Simulation summary

At the HSE06 level, Nb4GaSi (I422, No. 97) shows a calculated band gap of 0.00 eV.
At the r²SCAN level, PtCo2Pd (P4mm, No. 99) (remark: doubtful: it relaxed to a cell whose proportions differ from the given one's by over 8%) shows a lowest zone-centre optic mode frequency (negative when imaginary) of 99.80 cm-1.
According to r²SCAN, CaLuTeSe (R3m, No. 160) has an intrinsic resistivity at 300 K of 37.5 μΩ·cm.
At the r²SCAN level, FeCu2Ga4 (I4/mmm, No. 139) (lattice parameters set to FeCu2Al4 values) shows a spin polarisation near the Fermi level of -26.38 % and a largest single-site spin moment (m_max) of 1.786 Bohr magnetons.
At the r²SCAN level, BaPtAl3 (I4mm) (on the lattice of BaPtSi3) (remark: without LO-TO splitting) shows a highest optical phonon frequency at Γ of 355 cm-1.
At the HSE06 level, BaAgBSe3 (C2/m, No. 12) (pressure: 6 GPa) shows a cell volume per atom of 22.7 Å^3/atom.
At the GGA-PBEsol level, Sr2GeSiN4 (I-4, No. 82) (remark: without LO-TO splitting) shows a highest optical phonon frequency at Γ of 835 cm-1.
At the r²SCAN level, NiCu (C2/m, No. 12) shows a cell volume per atom of 10.8 Å^3/atom.
According to r²SCAN, MoIn4 (Im-3m, No. 229) has a unit-cell parameter a of 6.358 Å, a crystallographic density D_x of 7.175 g/cm^3 and a ⟨d_NN⟩ of 2.753 Å.
According to AM05, chalcopyrite-type ZnSnSb2 has a calculated band gap of 0.00 eV. Experiment gives it a band gap of 0.4 eV.
At the GGA-PBEsol level, HgMg3Se3Te (P3m1) (+1.2% biaxial strain in the (11-20) plane) shows a cell volume per atom of 28.6 Å^3/atom.
According to WC, Sr2Cu2HfSe5 (C2/m, No. 12) (remark: doubtful: it includes the strain energy of another functional's geometry) has an E_form of -1.27 eV/atom.